DFT results

formula  symmetry  case  method  remark  result  experimental value
paraguanajuatite (bismuth triselenide)  -  nanosheet, layer count 1  r2SCAN+D3(BJ)  -  calculated E_g^dir 1.572 eV  Bi2Se3 (tetradymite-type layered, R-3m): optical gap 0.52 eV (few layers, film, 6 layers, optical absorption)
monoclinic In₄Cu₂Ag₂Pd₃Ni₅  #8  -  AM05  doubtful: it includes the strain energy of another functional's geometry  formation energy from the elements -0.15 eV/atom  -
trigonal Ga₈Se₅S₃  #156  -  r2SCAN+D3(BJ)  -  calculated largest spacing between adjacent energy levels near the Fermi level 1.601 eV; calculated HOMO-LUMO gap 1.601 eV  -
hexagonal MoN (molybdenum mononitride)  #194  neutral Mo vacancy (V_Mo) (site 2 of 2), in the nitrogen-rich limit, using a cell of 32 atoms  GGA-PBEsol  -  formation energy -0.94 eV  -
C15 ZrZn2  Fd-3m  neutral Zn-on-Zr antisite, 24-atom cell, Zr-rich  DFT-LDA  doubtful: it includes the strain energy of another functional's geometry  formation energy 1.34 eV  -
monoclinic PdNa₂F₄  #14  -  vdW-DF-C09  -  calculated E_gap 0.95 eV  -
beta-germanium(IV) nitride  #176  (0001) surface, 7.7 Å thick layer  GGA-PBE  -  E_vac − E_CBM 5.16 eV  -
PbSb₂Te₄  -  substitutional Al on the Pb site (Al_Pb) in a sheet, on 1 of 4 sublattice sites  MS2  -  work function Φ 4.51 eV  -
trigonal CrMo₃N₄  #164  substitutional In on the Cr site (In_Cr), on 1 of 4 sublattice sites  r2SCAN meta-GGA  doubtful  substitutional energy 2.08 eV  -
orthorhombic NbTiO₄  #65  (100) surface, 9.9 Å thick layer  GGA-PBEsol  -  DOS within ~0.2 eV of E_F 0.437 states/eV per atom  -
antifluorite rubidium sulphide  #225  (111) surface, 18.1 Å thick layer  HSE06@PBE  -  calculated E_gap 2.68 eV  -
tetragonal TiHfSr₂O₆  #87  neutral Hf on the Ti site (Hf_Ti), supercell size: 40 atoms, reference: pure elements  r2SCAN meta-GGA  -  formation energy -0.75 eV  -
monoclinic Zn₂HgCd₂Se₄S  #8  -  GGA-PBE  -  average distance between S and its 4 nearest neighbours 2.462 Å; average distance between Se and its 4 nearest neighbours 2.621 Å  -
Ba2CaB2O6  C2/m  (100) surface, 12.6 Å film  PBE+D3(BJ)  doubtful  calculated E_gap 3.76 eV  -
orthorhombic ZrHfN₂  #59  (100) surface, 4.7 Å thick layer  GGA-PBE  doubtful: it includes the strain energy of another functional's geometry  surface energy 2.55 J/m2  -
chalcopyrite copper indium selenide  #122  (110) surface, 8.2 Å thick layer  rVV10  -  E_vac − E_CBM 4.52 eV  CuInSe2 (I-42d): electron affinity 4.58 eV